First-principles data

According to r²SCAN-L, Th3N4 (thorium(IV) nitride) in R-3m, No. 166 has a calculated least direct gap of 2.10 eV.

At the optB88-vdW level, HoAu2 in I4/mmm, No. 139 shows a lattice constant a of 3.722 Å and a lattice constant c of 9.010 Å. Experimentally, it has a = 3.675 Å (C11 type).

At the vdW-DF3-opt2 level, KSb in P2_1/c, No. 14 shows a formation energy of -0.5 eV/atom. When KSb (P21/c) is measured, the formation enthalpy is -82.42 kJ/mol, or -0.4271 eV/atom (298.15 K, National Bureau of Standards selected value).

According to vdW-DF-cx, CeRu2Si2 in I4/mmm, No. 139 has a spin moment of Ce of 0.00 μB.

According to G0W0@r²SCAN, rock-salt rubidium chloride (structure relaxed with r2SCAN+rVV10) has a calculated band gap of 8.3 eV. Experimentally, it has a band gap of 8.2 eV (NaCl type).

According to B3LYP, LiH in Fm-3m has a Debye temperature of 1158 K. When it is measured, the Debye temperature is 953 K (0 to 300 K, calorimetric, 7LiH, average over temperature range).

According to DFT-HSE06, tetragonal pentatantalum trisilicide has a volume of 16 Å³/atom. When it is measured, the volume is 15.76 Å³/atom (diffraction).

According to r²SCAN0, LiCrGe2O6 in P2_1/c, No. 14 has a lattice constant a of 9.459 Å, a lattice constant b of 8.695 Å, a lattice constant c of 5.319 Å and a cell angle β of 103.00 degrees. Experiment gives LiCrGe2O6 (P21/c) a = 9.792, b = 8.715, c = 5.335 Å (monoclinic pyroxene, low-temperature, 2 K, neutron powder diffraction, on the paper's own axes).